BeZn3Te4 (I-42m), +2% biaxial strain in the (001) plane
functional: OFR2
volume: 26.8 Å³/atom

BeOsGe (I4mm)
functional: PET-OMat-S (machine-learned potential)
lowest optical phonon at the zone centre (negative if imaginary): 173.2 cm⁻¹
mean lattice thermal conductivity at 300 K: 21.56 W/(m K)
lattice thermal conductivity across the c axis at 300 K: 23.08 W/(m K)
lattice thermal conductivity along the c axis at 300 K: 18.51 W/(m K)
mean lattice thermal conductivity at 300 K with a single isotope of each element: 23.92 W/(m K)

Cd2Zn5S5Te2 (R3m)
functional: PBEsol
elastic constant C44: 20.64 GPa
Poisson's ratio (Hill average): 0.328
longitudinal speed of sound in a polycrystal: 4.363 km/s
transverse speed of sound in a polycrystal: 2.209 km/s
elastic Debye temperature: 258.6 K

LaNbO4 (lanthanum niobate) (P2/c)
functional: PBEsol
volume: 13.5 Å³/atom
expt.: LaNbO4 (C2/c): volume 13.95 Å³/atom (diffraction)

Hf2VRu (P4/mmm)
functional: SevenNet-l3i5 (machine-learned potential)
remark: not the ground state
bulk modulus: 165 GPa

TaCu (P-6m2)
functional: HSE12s+SOC
lowest optical phonon at the zone centre (negative if imaginary): 101.3 cm⁻¹

V2Mo3 (Fmmm)
functional: BEEF-vdW
volume: 14.8 Å³/atom

BaIn2 (Imma)
functional: r2SCAN
remark: without LO-TO splitting
top optical phonon: 137 cm-1

BaIn2TeSe3 (C2), -2% biaxial strain in the (100) plane
functional: PBEsol
static permittivity: 12.7

ilmenite-type MgGeO3 (R-3), -3% uniaxial strain along [0001]
functional: r2SCAN
static permittivity: 9.9
expt.: unstrained MgGeO3 (Pbca): static permittivity 6.8 (polycrystal, microwave dielectric measurement)

ZnZr3 (Pmmn)
functional: LDA
remark: doubtful: it includes the strain energy of another functional's geometry
energy of formation: -0.08 eV/atom

W3Fe (R-3m)
functional: r2SCAN
energy of formation: 0.20 eV/atom